Calculated properties

Q: What does HSE03+SOC give for tetragonal ZrTiPd2Cu2In2 (P-4m2, #115)?
A: The volume is 16.5 Å³ per atom.

Q: What does AFQMC give for rock-salt BN?
A: The volume is 5.3 Å³ per atom.
In the lab, BN (F-43m) shows a volume of 5.91 Å³/atom (diffraction).